| crystal | space group | case | expt. | functional | remark | result |
|---|---|---|---|---|---|---|
| orthorhombic Pb4Sn3S7 (lead tin sulfide) | Imm2 | neutral Sn_{S} defect (site 3 of 7), vs. pure elements, 28 atoms/cell | - | mBEEF | doubtful: it includes the strain energy of another functional's geometry | defect formation energy 2.50 eV |
| (311) antifluorite Mg2Si surface | - | film 11.4 angstroms in thickness | bulk Mg2Si (Fm-3m): band gap = 0.77 eV (extrapolated to 0 K) | HSE12s | - | computed energy gap 0.31 eV |
| Pb6S5Se | Pmmm | Sb substituting for S (site 3 of 3), 1 in 10 | - | N12 | - | computed energy gap between occupied and unoccupied states 0.000 eV |
| triclinic intermetallic Ru2Al11Pb | P1 | intermediate pair | - | r2SCAN+SOC | doubtful: the average over energy may be far from the value at the Fermi level itself, and can even change the other way | near-Fermi-level density of states (DOS, window half-width ≈ 0.4 eV) 0.270 states/eV per atom |
| rhombohedral LaScB2O6 | R-3 | Y_{Sc} defect, 1 of 4 replaced | - | DFT-r2SCAN | - | unit-cell parameter a 5.001 Å; unit-cell parameter c 16.74 Å; ⟨d⟩ from the doped site to its 6 NNs 2.235 Å; ΔV/V (per-atom volumes) 2.268 % |
| LaNiAl4Ge2 | R-3m | neutral Ge vacancy, 32-atom cell, from the pure elements | - | DFT-HSE06 | doubtful: it includes the strain energy of another functional's geometry | defect formation energy 2.11 eV |
| rhombohedral SnSi3C | R3m | - | - | PET-OMat-S (machine-learned potential) | without LO-TO splitting | highest optical phonon frequency at Γ 730 1/cm |
| tetragonal CrOF3 | P41 | neutral V_{O} defect, vs. pure elements, 40 atoms/cell | - | DFT-HSE06 | - | defect formation energy -0.03 eV |
| orthorhombic BaYAgSSe2 | Cmcm | neutral Y_{Ag} defect, 36-atom simulation cell | - | r2SCAN+D3(BJ) | doubtful: the moment doesn't fit the electron count, so bands are partly filled on this k-mesh | net spin magnetic moment per cell 1.25 μ_B; highest spin magnetic moment among all atomic sites 0.245 μ_B |
| tetragonal Ag2HgBr4 (silver mercury bromide) | I-42m | - | - | DFT-PBEsol | without LO-TO splitting | highest optical phonon frequency at Γ 153 1/cm |
| MgZnO2 | Cm | neutral O vacancy (site 1 of 6), 36-atom cell, from the pure elements | - | DFT-r2SCAN | - | defect formation energy 5.90 eV |
| monoclinic intermetallic La3Ru2Sn7 | P2/m | In_{Sn} defect (site 3 of 4), 1 of 14 replaced | - | HISS | - | near-Fermi-level density of states (DOS, window half-width ≈ 0.4 eV) 0.465 states/eV per atom |
| YNi2Sb2 (yttrium nickel antimonide) | - | film with its surfaces parallel to the (100) planes, thickness ≈ 9 Å, indices referred to the ordered cell, Fe substituted for the outermost Ni | - | DFT-HSE06 | doubtful | work function Φ 4.26 eV |
| (110) tetragonal intermetallic Zr3Mn2Zn surface | P4/mmm | film 6.8 angstroms in thickness | - | WC | - | total magnetic moment per atom 0.46 μB/atom |
| orthorhombic intermetallic NbRu4CuAl4 | Amm2 | neutral Ru_{Al} defect (next to 6 Al, 2 Cu and 6 Ru), 40-atom simulation cell | - | DFT-HSE06 | - | near-Fermi-level density of states (DOS, window half-width ≈ 0.4 eV) 0.226 states/eV per atom |
| trigonal PdTl2F6 (palladium thallium fluoride) | P-3m1 | (10-11)-oriented surface, film 10.4 angstroms in thickness | - | DFT-HSE06 | - | surface energy γ 0.11 J/m² |
| monoclinic GaAl5As3Sb3 | Cm | neutral Ga_{Al} defect (site 2 of 5), vs. pure elements, 24 atoms/cell | - | PBEsol+D3(BJ) | doubtful: it includes the strain energy of another functional's geometry | defect formation energy -0.07 eV |
| trigonal ordered Sr0.75Ca0.25Al2 | P3m1 | Ga_{Al} defect (site 1 of 4), 1 of 24 replaced | - | DFT-r2SCAN | - | unit-cell parameter a 5.812 Å; unit-cell parameter c 9.440 Å; ⟨d⟩ from the doped site to its 6 NNs 2.959 Å; ΔV/V (per-atom volumes) -0.131 % |
| full-Heusler ScPd2Sn | - | Ti_{Sc} defect, 1 of 8 replaced | - | AM05 | - | near-Fermi-level density of states (DOS, window half-width ≈ 0.4 eV) 0.492 states/eV per atom |
| Ir3PtCu4 | C2/m | Mn substituting for Cu (next to 6 Cu and 6 Ir), 1 in 16 | - | DFT-r2SCAN | - | unit-cell parameter a 7.430 Å; b-axis length 7.524 Å; unit-cell parameter c 5.291 Å; ⟨d⟩ from the doped site to its 12 NNs 2.671 Å; ΔV/V (per-atom volumes) 0.570 % |
| (001) orthorhombic intermetallic Nb2Sn3 surface | Cmce | film 10.6 angstroms in thickness | - | PET-OMat-S (machine-learned potential) | - | surface energy γ 1.29 J/m² |
| (001) orthorhombic intermetallic Nb11W surface | Immm | film 9.8 angstroms in thickness | - | DFT-PBEsol | - | near-Fermi-level density of states (DOS, window half-width ≈ 0.2 eV) 1.250 states/eV per atom |
| (100) orthorhombic AlBP2 surface | Pmn21 | film 12.1 angstroms in thickness | - | r2SCAN+D3(BJ) | - | valence band maximum below the vacuum level 5.39 eV |
| monoclinic Sc2CuSe (scandium copper selenide) | P21/m | Te_{Se} defect, 1 of 8 replaced | - | DFT-r2SCAN | - | unit-cell parameter a 3.740 Å; b-axis length 3.886 Å; unit-cell parameter c 10.86 Å; ⟨d⟩ from the doped site to its 6 NNs 2.863 Å; ΔV/V (per-atom volumes) 1.717 % |
| In4N2PAs | P3m1 | Te substituting for P, 1 in 4 | - | r2SCAN+SOC | - | near-Fermi-level density of states (DOS, window half-width ≈ 0.4 eV) 0.087 states/eV per atom |
| MgZr3Ru4 | C2/m | - | - | DFT-r2SCAN | - | near-Fermi-level density of states (DOS, window half-width ≈ 0.4 eV) 0.482 states/eV per atom |
| tetragonal LaAgO (lanthanum silver oxide) | P4/nmm | (100)-oriented surface, film 6.0 angstroms in thickness | - | DFT-r2SCAN | - | average distance from each atom to its closest neighbor 2.455 Å; extent of the slab's atomic coordinates along the surface normal 4.046 Å; minimum atomic pair distance r_min 2.260 Å |
| La3InO3 | C2/m | neutral O vacancy (site 3 of 3), 28-atom cell | - | optPBE-vdW | doubtful | near-Fermi-level density of states (DOS, window half-width ≈ 0.4 eV) 0.370 states/eV per atom |
| ilmenite-type CaSnO3 | - | Ti_{Ca} defect, 1 of 8 replaced | - | PBEsol+DMFT | - | largest lasting magnetic moment of any d shell in the paramagnetic regime 1.943 μ_B; highest instantaneous on-site magnetic moment of the d electrons 2.064 μ_B |
| monoclinic ordered Mg0.4Cd0.4Hg0.2Te | Cm | I_{Te} defect (next to 2 Hg and 2 Mg), 1 of 15 replaced | - | DFT-PBEsol | - | ΔE_sub 0.31 eV |
| monoclinic Sn2PtS4Se2 | Cm | - | - | r2SCAN+D3(BJ) | - | mean atomic volume 22.7 Å3/atom |
| (100) tetragonal Pb3Sn2SSe4 surface | I4/mmm | film 8.5 angstroms in thickness | - | r2SCAN+rVV10 | - | surface energy γ 0.37 J/m² |